Simulation summary

In experiments on CuAlO2 (R-3m), the volume is 10.04 Å³/atom (diffraction). When delafossite CuAlO₂ (R-3m, No. 166) is calculated with PET-OMat-S (machine-learned potential), the V/N is 10.2 Å³ per atom.
We ran PBE+rVV10L+U on SrPbZrTiO₆ (F-43m, No. 216) (+3.6% biaxial strain in the (001) plane) and found that its computed band gap is 2.66 eV.
We ran DFT-r2SCAN on Pb₄Si₃C (P3m1, No. 156) (remark: doubtful: it includes the strain energy of another functional's geometry) and found that its formation enthalpy is 0.76 eV atom⁻¹.
As measured, Zn0.75Mg0.25S (alloy, P63mc) has a band gap of 3.95 eV (film, 300 K, optical transmission). When MgZn₃S₄ (P3m1, No. 156) (+3% biaxial strain in the (0001) plane) is calculated with DFT (LDA), the computed band gap is 1.93 eV.
When Sc₂InAlN₄ (Pmmm, No. 47) is calculated with DFT-PBEsol, the orientationally averaged effective hole mass (harmonic average) is 0.366 m_0.
We ran DFT-PBEsol on Pb2SbTaO6 (P4/mmm) (at 8 GPa) and found that its V/N is 13.6 Å³ per atom.
When Cr2FeRuN (P4/mmm) (+2% biaxial strain in the (110) plane, other dimensions held) is calculated with DFT-PBEsol, the computed band gap is 0.00 eV.
We ran DFT-r2SCAN on a 2D slab of WMoSe₃Te (+0.75% uniaxial strain in its plane, at right angles to a shortest lattice vector) and found that its electron band mass is 0.47 m_0.
We ran DFT (LDA) on Pb₃SnTi₂O₉ (Cm, No. 8) (+0.5% uniaxial strain along [010]) and found that its lattice constant b is 5.582 Å.
As measured, Co (Fm-3m) has a volume of 11.17 Å³/atom (diffraction). When Co (Fm-3m) is calculated with RPBE, the V/N is 11.3 Å³ per atom.
When Sn₃SiS₄Se₄ (P-3m1, No. 164) is calculated with r2SCAN+D3(BJ), the formation enthalpy is -0.45 eV atom⁻¹.
When MnFeTi₂O₆ (R3, No. 146) (at 1.5 GPa) is calculated with DFT-HSE06, the net spin moment is 0.10 Bohr magnetons per atom.
We ran PET-MAD-S 1.6 (machine-learned potential) on ScInN₂ (P-3m1, No. 164) (-2.4% uniaxial strain along [0001]) and found that its strain energy Es is 7.470 meV per atom and its axial stress under uniaxial loading (tensile positive) is -8.428 GPa.
When ScAlN₂ (P4/mmm, No. 123) (+2% biaxial strain in the (001) plane) is calculated with PET-MAD-S 1.6 (machine-learned potential), the V/N is 10.2 Å³ per atom.
We ran RPBE on IrPtSi2 (P21/m) and found that its DOS within ~0.2 eV of EF is 0.133 states/eV per atom.
When Cd₂Hg₂S₃Se (P3m1, No. 156) (+2% biaxial strain in the (10-10) plane) is calculated with DFT-PBE (remark: without LO-TO splitting), the maximum zone-center phonon frequency (no LO-TO splitting) is 262 cm^-1.
When Al₄P₃As (Amm2, No. 38) (+1.2% uniaxial strain along [010]) is calculated with DFT-PBEsol (remark: doubtful), the low-frequency dielectric constant is 10.8.
In the lab, CaCH2O3Cl (C2/m) shows b = 7.38 Å (single crystal, 297 K, single-crystal X-ray diffraction, on the paper's own axes). We ran DFT-r2SCAN on CaCH₂O₃Cl (C2/m, No. 12) (-0.5% biaxial strain in the (001) plane) and found that its lattice parameter along the a axis is 9.756 Å, its lattice constant b is 7.297 Å, its c-axis lattice parameter is 6.916 Å, its theoretical density is 2.444 g/cm3, its mean nearest-neighbour distance is 1.411 Å and its shortest center-to-vertex distance in the Ca coordination polyhedron is 2.426 Å.
When Ga₂TeSe (P6₃mc, No. 186) is calculated with rev-vdW-DF2, the orientationally averaged effective hole mass (harmonic average) is 0.191 m_0, the Hill shear modulus is 16.12 GPa, the polycrystalline Young's modulus (Hill) is 40.29 GPa, the C11 is 75.33 GPa and the C12 is 18.31 GPa.
When CrMn₂ (Fmmm, No. 69) is calculated with DFT-PBEsol, the V/N is 10.7 Å³ per atom.
When CdCl₂ (R-3m, No. 166) is calculated with PET-OMAD-S+D3(BJ) (machine-learned potential), the Hill shear modulus is 12.08 GPa, the polycrystalline Young's modulus (Hill) is 31.33 GPa, the C11 is 57.29 GPa, the C12 is 22.07 GPa, the C13 is 14.08 GPa and the C33 is 30.80 GPa.
When Ti2PtPdSi2 (Pmn21) (+3% biaxial strain in the (100) plane) is calculated with DFT-PBE, the strain energy Es is 20.75 meV per atom and the average in-plane stress (tensile positive) is 7.074 GPa.
When Al₄P₃N (P-43m, No. 215) is calculated with DFT (LDA), the wavenumber of the lowest-lying optical phonon at the Brillouin zone centre (negative if imaginary) is 153.2 cm^-1.
We ran DFT-PBEsol on CoVO₄ (Cmmm, No. 65) (+1% biaxial strain in the (010) plane) and found that its V/N is 9.1 Å³ per atom.